[r2SCAN meta-GGA] tetragonal FeV₂O₄: maximum local magnetic moment = 3.47 μB, magnetization = 0.00 T, magnitude of the spin polarisation P at the Fermi energy = 100 %, ferromagnetic stabilization energy relative to the lowest competing magnetic order = -148 meV per magnetic atom; vs experimental value: FeV2O4 (spinel, Fd-3m): saturation moment per atom = 0.151 μB
[r2SCAN meta-GGA] CaMn₂P₂ in P3̄m1: maximum local magnetic moment = 3.84 μB, magnetization = 0.00 T, ferromagnetic stabilization energy relative to the lowest competing magnetic order = -404.7 meV per magnetic atom; vs experimental value: ordered moment = 4.2 μB (single crystal, for Mn, 6 K, single-crystal neutron diffraction)
[r2SCAN+rVV10] NiMnO₂ in R3̄m: maximum local magnetic moment = 4.08 μB, magnetization = 0.00 T, ferromagnetic stabilization energy relative to the lowest competing magnetic order = -159 meV per magnetic atom
[r2SCAN+rVV10] CrI₂ in P312: maximum local magnetic moment = 3.87 μB, magnetization = 0.49 T, magnitude of the spin polarisation P at the Fermi energy = 100 %, ferromagnetic stabilization energy relative to the lowest competing magnetic order = 23 meV per magnetic atom; vs experimental value: CrI2 (Cmc21): ordered moment = 2.95 μB (for Cr, 8 K, time-of-flight neutron powder diffraction)
[r2SCAN meta-GGA] Tm3AuN in Cmcm (remark: 4f moments left out): maximum local magnetic moment = 0.11 μB, magnetization = 0.11 T, magnitude of the spin polarisation P at the Fermi energy = 23 %
[r2SCAN+U] Na3TiCl6 in P21/c (remark: the magnetic order is undecided): maximum local magnetic moment = 0.84 μB, magnetization = 0.05 T, ferromagnetic stabilization energy relative to the lowest competing magnetic order = 0.0 meV per magnetic atom
[r2SCAN+rVV10] YMn₄Ga₂Ge₂ in I4/mmm: maximum local magnetic moment = 3.37 μB, magnetization = 0.00 T, magnitude of the spin polarisation P at the Fermi energy = 0.0 %, ferromagnetic stabilization energy relative to the lowest competing magnetic order = -52 meV per magnetic atom
[r2SCAN meta-GGA] Na2CoO3 in Cc: maximum local magnetic moment = 2.81 μB, magnetization = 0.00 T, ferromagnetic stabilization energy relative to the lowest competing magnetic order = -207 meV per magnetic atom
[r2SCAN+U] RbMnHfF₇ in Cm: maximum local magnetic moment = 4.23 μB, magnetization = 0.00 T, ferromagnetic stabilization energy relative to the lowest competing magnetic order = -8.1 meV per magnetic atom
[r2SCAN meta-GGA] AgCoCrS₃ in R3m: maximum local magnetic moment = 2.71 μB, magnetization = 0.00 T, ferromagnetic stabilization energy relative to the lowest competing magnetic order = -69.3 meV per magnetic atom
[r2SCAN meta-GGA] Li₂MnTeO₆ in P3̄1c: maximum local magnetic moment = 2.47 μB, magnetization = 0.00 T, ferromagnetic stabilization energy relative to the lowest competing magnetic order = -5.7 meV per magnetic atom
[r2SCAN meta-GGA] TiMo₄RuAs₄ in P4/m: maximum local magnetic moment = 1.31 μB, magnetization = 0.21 T, magnitude of the spin polarisation P at the Fermi energy = 11 %, ferromagnetic stabilization energy relative to the lowest competing magnetic order = 10.1 meV per magnetic atom
[r2SCAN+U] SrFe₂O₄ in I4̄: maximum local magnetic moment = 3.71 μB, magnetization = 0.00 T, ferromagnetic stabilization energy relative to the lowest competing magnetic order = -286 meV per magnetic atom
[r2SCAN meta-GGA] TaFe₃B₂ in P6/mmm: maximum local magnetic moment = 1.86 μB, magnetization = 0.00 T, magnitude of the spin polarisation P at the Fermi energy = 0.0 %, ferromagnetic stabilization energy relative to the lowest competing magnetic order = -4 meV per magnetic atom
[r2SCAN meta-GGA] Li5Ni3O8 in P2/m (remark: the magnetic order is undecided): maximum local magnetic moment = 1.45 μB, magnetization = 0.09 T, magnitude of the spin polarisation P at the Fermi energy = 11 %, ferromagnetic stabilization energy relative to the lowest competing magnetic order = 0.0 meV per magnetic atom
[r2SCAN meta-GGA] CaV2N2 in R-3m: maximum local magnetic moment = 0.77 μB, magnetization = 0.00 T, magnitude of the spin polarisation P at the Fermi energy = 0.0 %, ferromagnetic stabilization energy relative to the lowest competing magnetic order = -5 meV per magnetic atom
[r2SCAN meta-GGA] Er₁₁Au₃ in Pnma (remark: 4f moments left out; the magnetic order is undecided): maximum local magnetic moment = 0.27 μB, magnetization = 0.07 T, magnitude of the spin polarisation P at the Fermi energy = 23 %
[r2SCAN meta-GGA] YMn₂PdO₆ in Immm: maximum local magnetic moment = 2.90 μB, magnetization = 0.00 T, magnitude of the spin polarisation P at the Fermi energy = 0.0 %, ferromagnetic stabilization energy relative to the lowest competing magnetic order = -29 meV per magnetic atom
[r2SCAN meta-GGA] CmW4C4 in I4/m: maximum local magnetic moment = 6.49 μB, magnetization = 0.00 T, magnitude of the spin polarisation P at the Fermi energy = 0.0 %, ferromagnetic stabilization energy relative to the lowest competing magnetic order = -5 meV per magnetic atom
[r2SCAN meta-GGA] BiMnRuO₆ in P3̄1c: maximum local magnetic moment = 2.44 μB, magnetization = 0.00 T, ferromagnetic stabilization energy relative to the lowest competing magnetic order = -92.5 meV per magnetic atom
[r2SCAN meta-GGA] GdYSc₄Al₄ in P4̄2₁m: maximum local magnetic moment = 7.61 μB, magnetization = 0.00 T, magnitude of the spin polarisation P at the Fermi energy = 0.0 %, ferromagnetic stabilization energy relative to the lowest competing magnetic order = -92 meV per magnetic atom
[r2SCAN+U] CrWO4 in C2/m: maximum local magnetic moment = 2.39 μB, magnetization = 0.00 T, ferromagnetic stabilization energy relative to the lowest competing magnetic order = -21 meV per magnetic atom
[r2SCAN+U] Al2MoF9 in P-3m1: maximum local magnetic moment = 1.74 μB, magnetization = 0.00 T, ferromagnetic stabilization energy relative to the lowest competing magnetic order = -1 meV per magnetic atom
[r2SCAN meta-GGA] CaFe₂Se₄ in I422: maximum local magnetic moment = 3.36 μB, magnetization = 0.00 T, ferromagnetic stabilization energy relative to the lowest competing magnetic order = -524 meV per magnetic atom